Simulation summary

compound  symmetry  case  theory  atomic volume [A^3/atom]  experiment
MnBaSb2  I4/mmm  -  PBEsol  29  volume = 31.22 Å³/atom (diffraction)
In4P3As  R3m  -  PBE+D3(BJ)  27  -
CaF2-type Ga2Pt  -  under biaxial strain of -0.8% in the (001) plane  PBE  18  unstrained Ga2Pt (Fm-3m): volume = 17.21 Å³/atom (diffraction)
TaMoTe4  P-6m2  -  optB88-vdW  28  -